Simulation summary

With vdW-DF-C09, we obtain for Al₂MoO₆ in P3̄1m, No. 162 a formation energy from the elements of -2.72 eV/atom.
With SevenNet-l3i5+D3(BJ) (machine-learned potential), we obtain for ordered Hf₀.₅Zr₀.₅SiN₂O in P1, No. 1 a formation energy from the elements of -1.82 eV/atom.
Calculations on ScCu₂AlO₄ in C2/m, No. 12 with r²SCAN (remark: doubtful: it includes the strain energy of another functional's geometry) yield a formation energy from the elements of -2.42 eV/atom.
With PBEsol, we obtain for Ca3AsCl3 in Pm-3m a formation energy from the elements of -2.06 eV/atom.
With PBE, we obtain for HfMoO₄ in Pc, No. 7 a formation energy from the elements of -2.59 eV/atom.
With MS2, we obtain for ordered Hf₀.₅Zr₀.₅N in P3m1, No. 156 (remark: doubtful: it includes the strain energy of another functional's geometry) a formation energy from the elements of -1.83 eV/atom.
With r²SCAN, we obtain for PbZnS₂ in P3m1, No. 156 (remark: doubtful: it includes the strain energy of another functional's geometry) a formation energy from the elements of -0.67 eV/atom.
With MACE-MPA-0 (machine-learned potential), we obtain for SnSi11 in Cm a formation energy from the elements of 0.05 eV/atom.
With PBEsol, we obtain for In₂GaSb₂As in Imm2, No. 44 a formation energy from the elements of -0.09 eV/atom.
Calculations on rock-salt PbSe in Fm-3m (started as R3m) with rVV10 yield a formation energy from the elements of -0.58 eV/atom. As measured, it has a formation enthalpy of -24.6 kcal/mol (clausthalite).
Calculations on Sn3Si in P3m1 with SevenNet-l3i5 (machine-learned potential) yield a formation energy from the elements of 0.12 eV/atom.
Calculations on ordered Si₀.₅Sn₀.₅ in P6₃mc, No. 186 with WC yield a formation energy from the elements of 0.15 eV/atom.
With PBE+U, we obtain for MnCrF₅ in C2/c, No. 15 a formation energy from the elements of -3.01 eV/atom.
With r2SCAN+rVV10, we obtain for BiTeI in P6₃mc, No. 186 (remark: doubtful: it includes the strain energy of another functional's geometry) a formation energy from the elements of -0.54 eV/atom. When BiTeI (P3m1) is measured, the formation enthalpy is -82.58 kJ/mol (298 K, EMF data of Aliev and Babanly 2008).
Calculations on ordered HgS₀.₅Te₀.₅ in P3m1, No. 156 with LDA yield a formation energy from the elements of -0.15 eV/atom.
With PBE, we obtain for alpha-cristobalite SiO₂ a formation energy from the elements of -2.80 eV/atom. In experiments on it, the formation enthalpy is -909.5 kJ/mol (α-cristobalite, 298 K).